Computed values

Ga₂PF (R3m, rhombohedral) by GGA-PBE => hole effective mass (harmonic mean over directions) 0.118 m₀
Bi₂Sb₄Se₆Te₃, sheet, biaxial strain ε_∥ = +2.4% by GGA-PBE => electron effective mass 0.10 m₀
SnGe₄Si (P3m1, trigonal), biaxially strained by -2.25% in the (112̄0) plane, cell otherwise fixed by MACE-MPA-0 (machine-learned potential) => E(ε) − E(0) 12.93 meV atom⁻¹, avg. in-plane stress (+ = tension) -3.964 GPa
Al₁₀AgCuNb₂Ta₂ (I4/mmm, tetragonal), biaxially strained by +3% in the (001) plane, cell otherwise fixed by PET-MAD-S 1.6 (machine-learned potential) => E(ε) − E(0) 28.18 meV atom⁻¹, avg. in-plane stress (+ = tension) 9.014 GPa
AlHf2NbO8 (Cmm2) by PET-OMat-S (machine-learned potential) => bulk modulus 198 GPa
HgMgS₂ (R3m, rhombohedral) by GGA-PBEsol => hole effective mass (harmonic mean over directions) 0.254 m₀, VRH shear modulus G 16.32 GPa, Young's modulus (Voigt–Reuss–Hill average) 44.78 GPa, elastic stiffness coefficient c11 88.36 GPa, elastic stiffness coefficient c12 49.58 GPa
Cd₆S₅Se (P4̄m2, tetragonal) by HSE06+D3(BJ) => computed VBM–CBM gap 2.00 eV
Mo₃Ag (Pm3̄m, cubic) by GGA-PBE => bulk modulus 221 GPa
HfSSe, sheet, -0.8% uniaxial strain along a shortest lattice vector by HSE => computed lowest direct band-gap energy E_dir 1.358 eV
BAs (P63/mmc), +3% uniaxial strain along [11-20] by B3PW91 => computed VBM–CBM gap 0.00 eV [lab value: unstrained BAs (zincblende, F-43m): band gap = 1.82 eV]
ZrMn6Ga6 (Immm) by GGA-PBE => cell length a 5.058 Å, unit-cell edge length b 8.450 Å, cell length c 8.589 Å
Sc2AlIn3N6 (C2/m) by r²SCAN => cell volume per atom 11.6 Å³/atom
cubic TaC by AM05 => ΔE_f -0.67 eV/atom [lab value: formation enthalpy = -144.1 kJ/mol (compiled thermochemical value)]
SrKI₃ (Pm3̄m, cubic), at a pressure of 1.5 GPa by GGA-PBE => cell volume per atom 48.8 Å³/atom
BSbO₄ (P6₄22, hexagonal) by HSEsol => computed VBM–CBM gap 3.70 eV
Cd₂SSe (P4/mmm, tetragonal), at a pressure of 6 GPa by GGA-PBE => computed VBM–CBM gap 0.00 eV